Relaxed structures from a DFT study of Mg on Hf's site in HfO2 (Pca21)

They can include metastable forms and reference structures, such as a clean host or a free molecule. Learned potentials proposed many of the starting structures, and made any amorphous part.

A periodic cell (Hf31MgO64, charge +1, atomic moments summing to 0.9 μB), relaxed in r2SCAN with forces of up to 0.21 eV/Å left:
96
Lattice="10.4923 0 0 5.2462 -10.0601 0 5.2462 0 -10.1175" pbc="T T T"
Hf 18.521 -6.193 -10.095
Hf 13.267 -1.186 -10.108
Hf 13.342 -6.077 -9.974
O 11.792 -7.667 -9.697
O 14.525 -9.854 -8.877
O 19.711 -9.889 -8.868
O 9.269 -4.789 -8.858
O 11.874 -0.182 -8.887
O 11.893 -5.151 -8.789
O 17.158 -5.208 -8.839
O 14.534 -4.837 -8.842
O 6.655 -0.204 -8.834
O 16.488 -7.867 -8.34
O 11.33 -7.757 -8.311
O 8.649 -7.189 -8.34
O 5.95 -2.857 -8.311
O 11.202 -2.834 -8.329
O 13.821 -2.178 -8.3
O 8.568 -2.142 -8.301
O 13.869 -7.192 -8.247
Hf 13.009 -8.954 -7.596
Hf 18.225 -8.905 -7.634
Hf 15.603 -6.217 -7.552
Hf 7.679 -3.811 -7.583
Hf 10.33 -1.177 -7.608
Hf 5.09 -1.126 -7.641
Hf 10.271 -6.055 -7.54
Hf 12.945 -3.815 -7.534
O 11.737 -0.185 -6.378
O 9.119 -9.859 -6.348
O 14.358 -9.87 -6.335
O 6.463 -5.215 -6.306
O 11.686 -5.192 -6.276
O 14.323 -4.852 -6.318
O 9.068 -4.823 -6.313
O 6.482 -0.177 -6.338
O 7.186 -7.902 -5.788
O 12.416 -7.886 -5.813
O 9.799 -7.203 -5.823
O 7.167 -2.855 -5.766
O 12.405 -2.859 -5.761
O 4.558 -2.184 -5.812
O 9.807 -2.173 -5.793
O 15.064 -7.202 -5.747
Hf 10.694 -8.877 -5.081
Hf 15.932 -8.904 -5.079
Hf 13.285 -6.204 -5.056
Hf 5.421 -3.855 -5.056
Hf 8.067 -1.188 -5.055
Hf 13.335 -1.198 -5.122
Hf 8.041 -6.229 -5.046
Hf 10.662 -3.832 -4.997
O 11.918 -0.246 -3.882
O 9.297 -9.907 -3.835
O 14.561 -9.886 -3.813
O 6.68 -5.225 -3.789
O 11.928 -5.227 -3.768
O 9.301 -4.895 -3.782
O 14.539 -4.855 -3.8
O 6.673 -0.207 -3.807
O 11.19 -7.893 -3.265
O 8.573 -7.25 -3.251
O 13.849 -7.236 -3.252
O 3.339 -2.187 -3.275
O 8.608 -2.219 -3.281
O 6.02 -7.919 -3.224
O 5.961 -2.883 -3.23
O 11.203 -2.87 -3.211
Hf 7.75 -9.043 -2.7
Hf 5.099 -6.22 -2.579
Hf 12.938 -8.921 -2.548
Hf 10.309 -6.226 -2.509
Hf 7.72 -3.876 -2.531
Hf 12.961 -3.861 -2.521
Hf 5.083 -1.207 -2.526
Hf 10.332 -1.158 -2.5
O 14.224 -9.98 -1.335
O 9.053 -9.849 -1.29
O 3.863 -4.876 -1.26
O 6.408 -0.18 -1.274
O 1.265 -0.067 -1.337
O 6.493 -5.341 -1.225
O 11.701 -5.236 -1.245
O 9.11 -4.814 -1.247
O 12.38 -7.855 -0.755
O 4.495 -7.317 -0.825
O 9.593 -7.264 -0.726
O 7.164 -2.897 -0.738
O 1.924 -2.843 -0.729
O 4.531 -2.166 -0.722
O 9.813 -2.151 -0.697
Mg 5.199 -9.113 -0.105
Hf 10.66 -8.891 -0.011
Hf 5.423 -3.843 -0.013
Hf 10.691 -3.835 -0.001
Hf 2.747 -1.128 -0.005

A periodic cell (Hf63MgO128, charge +1, atomic moments summing to 0.9 μB), relaxed in r2SCAN with forces of up to 0.12 eV/Å left:
192
Lattice="0 10.0601 10.1175 0 10.0601 -10.1175 -10.4923 10.0601 0" pbc="T T T"
O -1.272 10.231 -8.834
O -3.835 14.913 -8.844
O -6.453 15.281 -8.843
O -9.093 19.912 -8.816
O -1.866 12.942 -8.312
O -7.166 17.955 -8.3
Hf -0.172 8.915 -7.609
Hf -2.763 11.225 -7.613
Hf -5.422 13.919 -7.576
Hf -8.043 16.276 -7.573
O -1.4 10.264 -6.315
O -4.049 14.911 -6.314
O -6.669 15.276 -6.308
O -9.279 19.948 -6.316
O -0.702 7.897 -5.768
O -3.324 12.237 -5.78
O -5.955 12.916 -5.77
O -0.707 12.923 -5.808
O -8.576 17.261 -5.757
O -3.346 17.27 -5.767
O -5.958 17.943 -5.771
O -8.589 22.304 -5.802
Hf -2.439 8.887 -5.058
Hf -5.045 11.24 -5.076
Hf -10.325 16.278 -5.054
Hf -7.704 13.908 -5.048
Hf -2.466 13.911 -5.037
Hf -5.086 16.26 -5.038
Hf -7.702 18.94 -5.039
Hf -10.322 21.301 -5.047
O -1.207 5.216 -3.793
O -3.835 9.873 -3.797
O -6.455 10.23 -3.826
O -1.212 10.247 -3.788
O -9.079 14.898 -3.779
O -3.842 14.897 -3.784
O -6.461 15.251 -3.774
O -1.212 15.262 -3.783
O -9.083 19.932 -3.788
O -3.826 19.923 -3.787
O -6.454 20.298 -3.788
O -9.072 24.972 -3.767
O -1.923 12.908 -3.251
O -1.903 17.923 -3.264
O -1.921 7.881 -3.243
O -4.561 12.231 -3.246
O -7.188 12.889 -3.225
O -9.792 17.249 -3.221
O -4.551 17.26 -3.235
O -7.171 17.929 -3.24
O -9.791 22.303 -3.25
O -7.166 22.973 -3.242
Hf -8.001 11.092 -2.683
Hf -0.151 3.851 -2.569
Hf -2.787 6.198 -2.509
Hf -5.413 8.863 -2.514
Hf -0.183 8.886 -2.524
Hf -2.808 11.232 -2.526
Hf -5.458 13.899 -2.503
Hf -0.175 13.919 -2.505
Hf -8.038 16.255 -2.517
Hf -2.804 16.261 -2.525
Hf -5.426 18.947 -2.512
Hf -8.051 21.297 -2.519
O -1.39 5.182 -1.254
O -4.051 9.876 -1.263
O -1.434 10.248 -1.262
O -6.679 10.278 -1.279
O -1.432 15.28 -1.256
O -9.301 19.929 -1.262
O -4.082 19.957 -1.259
O -1.502 20.205 -1.311
O -6.689 20.306 -1.263
O -9.257 14.791 -1.215
O -4.064 14.88 -1.248
O -6.647 15.307 -1.238
O -9.293 24.975 -1.245
O -0.722 2.735 -0.795
O -3.333 7.202 -0.711
O -5.963 7.904 -0.716
O -0.716 7.882 -0.711
O -3.395 12.261 -0.73
O -6.159 12.857 -0.706
O -0.733 12.911 -0.716
O -8.58 17.233 -0.711
O -3.338 17.258 -0.727
O -5.961 17.958 -0.702
O -0.69 17.958 -0.691
O -8.587 22.303 -0.718
O -3.285 22.306 -0.714
O -5.947 22.981 -0.717
O -8.585 27.357 -0.718
Mg -0.031 0.93 -0.07
Hf -2.473 3.877 0.033
Hf -5.094 6.215 0.002
Hf -7.747 8.931 0.008
Hf -2.463 8.891 0.009
Hf -5.084 11.232 0.003
Hf -2.462 13.923 0.018
Hf -10.314 16.277 0.006
Hf -5.057 16.282 0.003
Hf -7.709 18.949 0.005
Hf -2.469 18.942 0.027
Hf -10.327 21.299 0.007
Hf -5.086 21.299 0.011
Hf -7.702 23.981 0.014
Hf -10.324 26.331 0.027
Hf -7.656 14.04 0.152
O -9.211 12.474 0.427
O -1.23 5.271 1.272
O -3.852 9.879 1.259
O -6.466 10.259 1.265
O -1.222 10.259 1.262
O -3.841 14.907 1.282
O -9.099 14.978 1.34
O -6.467 15.294 1.288
O -1.211 15.27 1.27
O -9.083 19.947 1.253
O -3.86 19.933 1.263
O -6.463 20.315 1.253
O -9.072 24.965 1.278
O -4.552 7.208 1.812
O -1.941 7.913 1.825
O -4.546 12.24 1.804
O -9.658 12.369 1.813
O -1.924 12.916 1.821
O -9.799 17.3 1.807
O -4.542 17.267 1.809
O -1.916 17.925 1.819
O -7.174 17.967 1.826
O -9.789 22.3 1.816
O -4.513 22.311 1.803
O -7.157 22.977 1.813
O -9.791 27.314 1.831
O -7.137 12.935 1.885
Hf -2.827 6.239 2.545
Hf -5.425 8.88 2.541
Hf -0.185 8.906 2.53
Hf -7.992 11.171 2.541
Hf -2.806 11.235 2.537
Hf -0.173 13.922 2.54
Hf -2.796 16.267 2.547
Hf -5.407 18.958 2.519
Hf -8.044 21.296 2.526
Hf -0.231 3.997 2.591
Hf -5.406 13.906 2.58
Hf -8.055 16.316 2.592
O -1.439 5.243 3.81
O -4.04 9.876 3.796
O -6.653 10.241 3.804
O -1.415 10.262 3.797
O -9.311 14.942 3.846
O -4.036 14.903 3.822
O -6.671 15.278 3.811
O -1.419 15.276 3.801
O -9.282 19.94 3.767
O -4.015 19.933 3.781
O -6.642 20.312 3.775
O -9.288 24.961 3.808
O -0.708 7.895 4.336
O -3.329 12.239 4.344
O -5.946 17.935 4.324
O -5.944 12.917 4.377
O -0.699 12.924 4.36
O -8.591 17.276 4.362
O -3.33 17.264 4.353
O -8.568 22.278 4.354
Hf -7.669 18.931 5.016
Hf -10.33 21.288 5.048
Hf -2.444 8.885 5.07
Hf -5.064 11.232 5.085
Hf -7.708 13.914 5.078
Hf -2.451 13.92 5.071
Hf -10.337 16.297 5.124
Hf -5.071 16.261 5.08
O -1.193 10.245 6.32
O -3.821 14.9 6.342
O -6.45 15.278 6.337
O -9.081 19.885 6.252
O -4.535 12.233 6.88
O -1.887 12.9 6.886
O -9.792 17.268 6.903
O -4.538 17.255 6.887
O -7.162 17.953 6.856
O -9.734 22.27 6.899
Hf -0.174 8.905 7.631
Hf -2.792 11.211 7.595
Hf -5.419 13.915 7.597
Hf -8.042 16.276 7.609
O -9.227 20.059 8.798
O -4.042 14.907 8.866
O -6.667 15.284 8.865

A periodic cell (Hf31MgO64, charge +1, net moment 1 μB), relaxed in HSE06 with forces of up to 0.16 eV/Å left:
96
Lattice="10.4923 0 0 5.2462 -10.0601 0 5.2462 0 -10.1175" pbc="T T T"
Hf 18.495 -6.181 -10.086
Hf 15.92 -3.833 -10.116
Hf 13.269 -1.178 -10.114
Hf 13.327 -6.1 -9.977
O 11.79 -7.665 -9.694
O 14.519 -9.853 -8.884
O 19.713 -9.887 -8.867
O 9.26 -4.793 -8.858
O 11.871 -0.179 -8.887
O 11.884 -5.154 -8.792
O 17.151 -5.208 -8.839
O 14.522 -4.841 -8.839
O 6.642 -0.212 -8.842
O 16.485 -7.865 -8.348
O 11.345 -7.761 -8.326
O 8.634 -7.178 -8.329
O 5.944 -2.869 -8.302
O 11.2 -2.838 -8.332
O 13.82 -2.176 -8.307
O 8.567 -2.135 -8.302
O 13.873 -7.187 -8.237
Hf 13.005 -8.949 -7.608
Hf 18.23 -8.898 -7.636
Hf 7.687 -3.807 -7.578
Hf 10.334 -1.173 -7.61
Hf 5.089 -1.13 -7.639
Hf 15.6 -6.214 -7.545
Hf 10.277 -6.072 -7.549
Hf 12.945 -3.819 -7.542
O 11.745 -0.189 -6.375
O 9.126 -9.855 -6.347
O 14.369 -9.864 -6.338
O 6.476 -5.211 -6.306
O 11.695 -5.198 -6.279
O 9.078 -4.821 -6.31
O 14.33 -4.848 -6.318
O 6.489 -0.177 -6.342
O 7.185 -7.904 -5.792
O 12.42 -7.893 -5.805
O 9.798 -7.202 -5.824
O 7.168 -2.855 -5.764
O 12.403 -2.865 -5.763
O 4.557 -2.175 -5.807
O 9.805 -2.166 -5.792
O 15.067 -7.185 -5.73
Hf 10.695 -8.88 -5.079
Hf 15.93 -8.9 -5.084
Hf 8.042 -6.227 -5.053
Hf 13.278 -6.206 -5.053
Hf 5.418 -3.851 -5.062
Hf 8.066 -1.177 -5.061
Hf 13.325 -1.196 -5.126
Hf 10.66 -3.835 -5.004
O 11.906 -0.241 -3.879
O 9.286 -9.905 -3.838
O 14.547 -9.879 -3.816
O 6.662 -5.232 -3.788
O 11.916 -5.227 -3.764
O 9.288 -4.887 -3.782
O 14.531 -4.844 -3.801
O 6.661 -0.208 -3.809
O 11.193 -7.895 -3.262
O 8.572 -7.242 -3.252
O 3.334 -2.178 -3.273
O 8.603 -2.208 -3.277
O 6.022 -7.922 -3.228
O 13.852 -7.218 -3.231
O 5.956 -2.891 -3.229
O 11.201 -2.873 -3.21
Hf 7.75 -9.032 -2.695
Hf 5.107 -6.209 -2.596
Hf 12.948 -8.916 -2.546
Hf 10.304 -6.225 -2.51
Hf 7.722 -3.872 -2.53
Hf 12.957 -3.86 -2.517
Hf 5.085 -1.206 -2.53
Hf 10.332 -1.152 -2.505
O 14.248 -9.964 -1.329
O 9.064 -9.85 -1.294
O 3.862 -4.899 -1.262
O 6.426 -0.179 -1.278
O 1.279 -0.077 -1.335
O 6.486 -5.347 -1.227
O 11.694 -5.235 -1.238
O 9.106 -4.818 -1.245
O 4.523 -7.359 -0.811
O 12.404 -7.862 -0.746
O 9.598 -7.265 -0.731
O 1.925 -2.856 -0.72
O 7.166 -2.9 -0.737
O 4.53 -2.17 -0.73
O 9.816 -2.143 -0.697
Mg 5.242 -9.149 -0.078
Hf 10.663 -8.89 -0.016
Hf 5.422 -3.849 -0.015
Hf 2.75 -1.132 -0.013

A periodic cell (Hf31MgO64, charge +1, net moment 1 μB), relaxed in DD-RSH-CAM with forces of up to 0.15 eV/Å left:
96
Lattice="10.4923 0 0 5.2462 -10.0601 0 5.2462 0 -10.1175" pbc="T T T"
Hf 18.478 -6.177 -10.073
Hf 15.915 -3.829 -10.109
Hf 13.27 -1.177 -10.106
Hf 13.326 -6.111 -9.962
O 11.816 -7.678 -9.682
O 14.525 -9.861 -8.879
O 19.721 -9.897 -8.864
O 9.269 -4.805 -8.855
O 11.88 -0.169 -8.885
O 17.156 -5.194 -8.834
O 11.895 -5.146 -8.789
O 14.531 -4.853 -8.838
O 6.648 -0.21 -8.839
O 16.496 -7.852 -8.361
O 11.361 -7.753 -8.322
O 8.641 -7.186 -8.34
O 5.953 -2.859 -8.313
O 11.209 -2.827 -8.342
O 13.831 -2.189 -8.322
O 8.578 -2.147 -8.315
O 13.891 -7.193 -8.237
Hf 13.001 -8.943 -7.606
Hf 18.231 -8.894 -7.63
Hf 7.687 -3.802 -7.571
Hf 10.334 -1.175 -7.603
Hf 5.092 -1.133 -7.633
Hf 15.601 -6.216 -7.534
Hf 10.28 -6.081 -7.542
Hf 12.947 -3.817 -7.536
O 11.734 -0.178 -6.373
O 9.115 -9.867 -6.345
O 14.359 -9.871 -6.336
O 6.467 -5.198 -6.301
O 11.686 -5.187 -6.274
O 14.319 -4.857 -6.316
O 9.07 -4.834 -6.311
O 6.482 -0.166 -6.34
O 7.173 -7.891 -5.806
O 12.417 -7.884 -5.808
O 9.789 -7.211 -5.833
O 12.392 -2.851 -5.777
O 7.159 -2.843 -5.776
O 4.544 -2.185 -5.82
O 9.795 -2.178 -5.804
O 15.062 -7.194 -5.734
Hf 10.696 -8.876 -5.078
Hf 15.931 -8.9 -5.076
Hf 5.416 -3.844 -5.058
Hf 8.065 -1.18 -5.055
Hf 13.324 -1.198 -5.119
Hf 8.041 -6.23 -5.049
Hf 13.277 -6.208 -5.046
Hf 10.659 -3.833 -4.997
O 11.918 -0.228 -3.878
O 9.294 -9.91 -3.833
O 14.554 -9.889 -3.814
O 6.671 -5.223 -3.785
O 11.925 -5.214 -3.761
O 9.294 -4.895 -3.779
O 14.539 -4.851 -3.802
O 6.667 -0.199 -3.81
O 11.201 -7.883 -3.274
O 8.582 -7.253 -3.267
O 3.342 -2.189 -3.284
O 8.61 -2.216 -3.285
O 6.031 -7.909 -3.234
O 13.862 -7.23 -3.236
O 5.966 -2.88 -3.243
O 11.211 -2.859 -3.223
Hf 7.756 -9.034 -2.693
Hf 5.108 -6.2 -2.603
Hf 12.94 -8.916 -2.543
Hf 10.301 -6.228 -2.502
Hf 7.722 -3.866 -2.521
Hf 12.956 -3.856 -2.511
Hf 5.084 -1.21 -2.523
Hf 10.332 -1.151 -2.499
O 14.242 -9.964 -1.326
O 9.06 -9.866 -1.292
O 3.848 -4.917 -1.259
O 6.417 -0.17 -1.276
O 1.273 -0.072 -1.334
O 6.469 -5.339 -1.221
O 11.68 -5.223 -1.235
O 9.092 -4.831 -1.241
O 12.396 -7.849 -0.76
O 4.51 -7.369 -0.821
O 9.589 -7.276 -0.741
O 7.154 -2.888 -0.748
O 1.914 -2.846 -0.73
O 4.519 -2.187 -0.745
O 9.802 -2.153 -0.714
Mg 5.258 -9.15 -0.059
Hf 10.662 -8.886 -0.007
Hf 5.421 -3.848 -0.004
Hf 2.75 -1.135 -0.005
